Simulation summary

## anatase (TiO$_2$), +0.8% biaxial strain parallel to (001)
Buckingham (force field) results
average volume per atom: 11.4 Å3/atom
experimental value: unstrained TiO2 (I41/amd): volume 11.36 Å³/atom (diffraction)

## ordered Zn$_{0.5}$Cd$_{0.5}$P$_2$ in Pc, #7
r²SCAN+D3(BJ)-ATM results
average volume per atom: 21.1 Å3/atom

## SnSiC in P$\bar{3}$m1, #164, -3% axial strain in the [1$\bar{1}$00] direction
HSE06 hybrid DFT results
average volume per atom: 17.3 Å3/atom

## InB$_4$N$_5$ in Imm2, #44
GFN1-xTB (tight binding) results
remark: doubtful: it relaxed to a cell whose proportions differ from the given one's by over 8%
average volume per atom: 7.8 Å3/atom

## LaIrH$_6$ in R$\bar{3}$m, #166, +2.4% biaxial strain parallel to (11$\bar{2}$0)
r2SCAN meta-GGA results
average volume per atom: 9.7 Å3/atom

## Mg$_2$Zn$_3$CdS$_2$Se$_4$ in P1, #1, -4.5% biaxial strain parallel to (100)
DFT (PBEsol) results
average volume per atom: 22.0 Å3/atom

## ZrAg5O3 in P31m
HSE06 hybrid DFT results
average volume per atom: 15.8 Å3/atom

## ordered Hf$_{1.5}$Zr$_{0.5}$S in P$\bar{3}$m1, #164
r2SCAN meta-GGA results
average volume per atom: 19.6 Å3/atom